DFT results

| Compound | Space group | Theory | Volume per atom [Å^3/atom] | observed |
|---|---|---|---|---|
| H4Li2Pt | I4/mmm, no. 139 | DFT (r2SCAN) | 9.5 | - |
| Ga2InN4Sc | Pmmm, no. 47 | DFT-PBE | 11.2 | - |
| NbSe8TaTiV | P-1, no. 2 | DFT-PBEsol | 20.5 | - |
| FeS2Se2Ti2 | C2/m, no. 12 | DFT-PBEsol | 15.6 | - |
| PbSSe3Sn3 | P4/mmm, no. 123 | DFT (r2SCAN) | 27.1 | - |
| C4Hf3W | P4/mmm, no. 123 | DFT-PBEsol | 11.6 | - |
| ordered Hf0.75Ti0.25O2 | Immm, no. 71 | DFT-PBEsol | 11.8 | - |
| As2Ga3P | P3m1, no. 156 | GFN1-xTB (tight binding) | 23.5 | - |
| marcasite-type ruthenium diarsenide | - | DFT-PBEsol | 16.6 | volume = 16.61 Å³/atom (diffraction) |
| ordered SbSn0.25Ge1.75 | P2, no. 3 | DFT-PBEsol | 22.3 | - |
| ordered InSe0.5S0.5 | Cm, no. 8 | r2SCAN+rVV10 | 28.0 | - |
| AlSe | C2/m | CHGNet 0.3.0+D3(BJ) (machine-learned potential) | 24.4 | - |
| ordered Sn0.125Si0.375Ge0.5 | Amm2, no. 38 | GFN1-xTB (tight binding) | 24.1 | - |
| Mo2Nb | Fmmm, no. 69 | PET-MAD-S 1.6 (machine-learned potential) | 16.4 | - |
| GeO16SiSn6 | Immm, no. 71 | DFT (LDA) | 10.8 | - |
| Co2S6Ta9 | P-62m, no. 189 | SevenNet-l3i5 (machine-learned potential) | 18.1 | - |
| GeSb4SnTe8 | Cm, no. 8 | DFT (LDA) | 30.6 | - |
| vanadium disulfide (VS2) | P-3m1, no. 164 | PBE+D3(BJ) | 15.9 | - |
| Al6As3P2Sb | Cm, no. 8 | DFT-PBEsol | 23.0 | - |
| C5W6 | C2/m, no. 12 | DFT (r2SCAN) | 11.0 | - |
| Bi2Sb2SeTe5 | Cm | DFT-PBEsol | 31.6 | - |
| Al2NP | R3m, no. 160 | PET-OMat-S+D3(BJ) (machine-learned potential) | 14.8 | - |
| Cd6HgSe2Te8Zn3 | C2, no. 5 | DFT-PBEsol | 30.7 | - |
| HfO8Ti2Zr | P2, no. 3 | DFT-PBE | 13.0 | - |